Calculated properties

[HSE06] Cd₃Hg₂S₅ in #160: volume = 25.7 Å3/atom
[HSE12] Bi₅Ga₃In₂ in #119, biaxially strained by +0.8% in the (100) plane: volume = 34.6 Å3/atom
[rVV10] V3S2 in I4/mmm: volume = 15.2 Å3/atom
[r2SCAN+D3(BJ)-ATM] As₃Ga₃InN in #6, +2.4% strain applied along the [001] axis: volume = 20.7 Å3/atom
[r2SCAN] Al₂C₂Ca in #164, at 4 GPa: volume = 12.6 Å3/atom
[PBEsol] Mo4Ru in I4/m: volume = 15.0 Å3/atom
[PET-OMAD-S (machine-learned potential)] Bi₂Ir in #225: volume = 24.6 Å3/atom
[LDA] Mo₂N₅TaW₂ in #156: volume = 10.0 Å3/atom
[MS0] F₃Na₃O₃Te in #146: volume = 13.3 Å3/atom
[r2SCAN+rVV10] CuNiTaW in #47: volume = 13.7 Å3/atom
[r2SCAN] TiNiGe in Pnma: volume = 13.7 Å3/atom
[r2SCAN] Al₅IrLa in #123: volume = 19.3 Å3/atom
[MACE-MPA-0 (machine-learned potential)] 2H delafossite CuO₂Y: volume = 15.9 Å3/atom
[MS-B86bl] AsGa₄NSb₂ in #121: volume = 22.4 Å3/atom
[HSE06] Bi₂CeLi₃ in #164, biaxially strained by +1.5% in the (101̄0) plane: volume = 24.3 Å3/atom; vs lab value: unstrained Bi2CeLi3 (P-3m1): volume 23.63 Å³/atom (200 K, diffraction)
[optB86b-vdW] Ta3WCo2 in Fmm2: volume = 14.9 Å3/atom
[r2SCAN] Be₂Se₃Zn in #9, biaxially strained by +1.2% in the (001) plane: volume = 19.2 Å3/atom
[HSE06] C₂HfNbTa in #44, biaxially strained by -1% in the (001) plane: volume = 13.5 Å3/atom
[PBEsol] CN₄Ta₄Ti in #156: volume = 10.6 Å3/atom
[PBEsol] Ba5SrB2P2O6 in P-6m2: volume = 20.9 Å3/atom
[rev-vdW-DF2] alpha-Pt₂Si: volume = 15.7 Å3/atom; vs lab value: volume 15.49 Å³/atom (diffraction)
[PBEsol] C₃MoNbTa₂ in #160: volume = 11.9 Å3/atom
[r2SCAN+SOC] BaSrPd2Al4 in Amm2: volume = 23.6 Å3/atom
[r2SCAN+D3(BJ)] Ca₂O₇SrZr₂ in #139: volume = 14.2 Å3/atom
[HISS] GaIr₂YZr in #22: volume = 19.6 Å3/atom
[vdW-DF3-opt2] BrCl₂I in #2, at 4 GPa: volume = 26.0 Å3/atom
[r2SCAN] BrH₄ILiNaO₂ in #6, at 2 GPa: volume = 14.5 Å3/atom
[r2SCAN] Al₂AsIn₂N₃ in #6, biaxially strained by -1% in the (001) plane: volume = 15.1 Å3/atom
[PET-OMat-S (machine-learned potential)] half-Heusler HfPtPb in F-43m: volume = 22.6 Å3/atom
[HSE06] CaB2SiO6 in R-3: volume = 9.4 Å3/atom
[PBEsol] La2RuSe in R-3m: volume = 26.6 Å3/atom
[WC] LaAuSe2 in Pnnm, -4.5% biaxial strain in the (010) plane: volume = 26.3 Å3/atom